DFT results

DFT-LDA run on orthorhombic NbCa3N3 (space group Cmcm) finished: calculated energy gap = 0.5 eV
hybrid DFT (HSE06) run on rhombohedral Mg3Cd4S2Se5 (space group R3m), ε_biax = +2.4% in the (11-20) plane, all other strains zero finished: calculated energy gap = 0.8 eV
TASK run on PtHgF6 (space group R-3), on the lattice of NiHgF6 finished: calculated energy gap = 2.8 eV
optB88-vdW run on In3GaTeSe2S (space group P2/m), +0.75% shear strain between [100] and [010] finished: calculated energy gap = 0.4 eV
HSE06+D3(BJ) run on monoclinic C3H3BrN2S3 (space group P21/m), (001) in-plane biaxial strain of -0.5% finished: calculated energy gap = 2.2 eV
PBE0 run on orthorhombic AuTlS2 (space group Cmcm) (remark: doubtful: the step to a band edge, which was taken from another method's bands, may not hold here) finished: calculated energy gap = 1.8 eV
hybrid DFT (HSE06) run on orthorhombic Mn2CdSSe2 (space group Imm2) (remark: not the ground state) finished: calculated energy gap = 1.6 eV
HSE06+D3 run on orthorhombic C2H6IBi (space group Pbca) finished: calculated energy gap = 3.6 eV
DD-RSH-CAM run on scheelite-type yttrium orthovanadate finished: calculated energy gap = 5.8 eV [expt.: YVO4 (zircon, I41/amd): band gap 3.8 eV (single crystal, optical absorption and reflectance)]
GW (G0W0 from r2SCAN) run on C14H4S12 (space group P-1) finished: calculated energy gap = 2.7 eV
DFT (r2SCAN) run on VFe5S8 (space group Pm), at 5 GPa finished: calculated energy gap = 0.0 eV
hybrid DFT (HSE06) run on Co3RuAg6Cu6 (space group Pm), +1% uniaxial strain along [100], other dimensions held finished: calculated energy gap = 0.0 eV
r2SCAN+D3(BJ) run on AuAsS (space group Pca21), -1.5% biaxial strain in the (001) plane finished: calculated energy gap = 0.5 eV
revM06 run on InScN2 (space group P-3m1), P-3m1 order with 50% unlike pairs finished: calculated energy gap = 3.7 eV
hybrid DFT (HSE06) run on rhombohedral AuLuO2 (space group R-3m) finished: calculated energy gap = 3.6 eV
TPSSh run on tetragonal AlCd2AgSe4 (space group I-42m) finished: calculated energy gap = 1.6 eV